DFT results

* AlGaPbBr6 (space group R3): MACE-MPA-0+D3(BJ) (machine-learned potential) mean atomic volume 33.5 Å³/atom
* palmierite-type strontium orthovanadate: GGA-PBEsol mean atomic volume 13.8 Å³/atom [experiment: volume = 14.10 Å³/atom (diffraction)]
* SbGaO2Se (space group P4mm): HSE mean atomic volume 16.4 Å³/atom
* CaAuMg2Ga (space group Fmm2): r²SCAN mean atomic volume 22.4 Å³/atom
* HfTiZnN (space group Cmcm): PET-OMAD-S (machine-learned potential) mean atomic volume 13.4 Å³/atom
* rock-salt gallium(III) arsenide: PET-OMat-S (machine-learned potential) mean atomic volume 19.6 Å³/atom [experiment: GaAs (F-43m): volume = 22.59 Å³/atom (diffraction)]
* Mg3NiIn3Ge2 (space group P-62m): MACE-MPA-0 (machine-learned potential) mean atomic volume 20.3 Å³/atom
* In3GaP2Sb2 (space group R3m): GGA-PBEsol mean atomic volume 28.3 Å³/atom
* Ba2GaSe (space group Cmcm): PET-OMAD-S (machine-learned potential) mean atomic volume 35.6 Å³/atom
* MgZr2As2 (space group P4/mbm): PET-OMAD-S (machine-learned potential) mean atomic volume 18.7 Å³/atom
* PdZn5 (space group Amm2): SevenNet-l3i5 (machine-learned potential) mean atomic volume 14.8 Å³/atom
* ScBiSb2S6 (space group Cm): PET-MAD-S 1.6+D3(BJ) (machine-learned potential) mean atomic volume 23.3 Å³/atom
* SrLa2Cu6 (space group P6/mmm): GGA-PBEsol mean atomic volume 20.2 Å³/atom
* Cs2CaH4 (space group I4/mmm): HSE mean atomic volume 23.6 Å³/atom
* LiAgAl2Se4 (space group I-4): GGA-PBEsol mean atomic volume 23.5 Å³/atom
* FePt8 (space group I4/mmm): r²SCAN mean atomic volume 15.0 Å³/atom
* pyrochlore In2Ir2O7: r²SCAN mean atomic volume 11.4 Å³/atom
* AuCu5Sn6 (space group R-3): GGA-PBEsol mean atomic volume 19.0 Å³/atom
* Ti4C2O (space group C2/m): r²SCAN mean atomic volume 11.3 Å³/atom
* Hf4Ni3Cu (space group Pm): PET-OMat-S (machine-learned potential) mean atomic volume 16.4 Å³/atom
* AgAl (space group Pm-3m): GGA-PBEsol mean atomic volume 16.2 Å³/atom [experiment: AgAl (R-3m): volume = 17.18 Å³/atom (diffraction)]
* In3AgGa4S8 (space group P4/m): r²SCAN mean atomic volume 22.6 Å³/atom
* Cd2Hg2ZnS5 (space group Cm): r²SCAN mean atomic volume 24.3 Å³/atom
* Sr3Al2O6 (tristrontium aluminate) (space group I4/mmm): HSE mean atomic volume 12.8 Å³/atom